## magnesium orthogermanate (Mg2GeO4) in I-42d, tetragonal, ε_biax = +3% in the (001) plane
DD-r²SCANH results
theoretical energy band gap: 6.85 eV
measured: Mg2GeO4 (spinel, Fd-3m): optical gap 5.1 eV (film, spectroscopic ellipsometry)

## Ag5Au2 in I4/mmm, -2% biaxial strain in the (100) plane
HSE results
theoretical energy band gap: 0.00 eV

## RhNb3 in Cmcm, orthorhombic
GGA-PBEsol results
theoretical energy band gap: 0.00 eV
measured: RhNb3 (Pm-3n): band gap 0 eV (a metal, no gap)

## Zr2Ti3SSe9 in P3m1, trigonal
r²SCAN+D3(BJ) results
theoretical energy band gap: 0.00 eV

## PtYb in Pm-3m, cubic, ε_biax = +2.4% in the (111) plane
HSE results
theoretical energy band gap: 0.00 eV

## Cu2Pd5Cr in I4/mmm, tetragonal
WC results
remark: not the ground state
theoretical energy band gap: 0.00 eV

## Tl2AuTi in P4/mmm, tetragonal
SCAN+rVV10 results
theoretical energy band gap: 0.00 eV

## Sc2CI2 in P-3m1, trigonal, -1.5% (0001) biaxial strain, out-of-plane dimension fixed
M06-SX results
theoretical energy band gap: 0.68 eV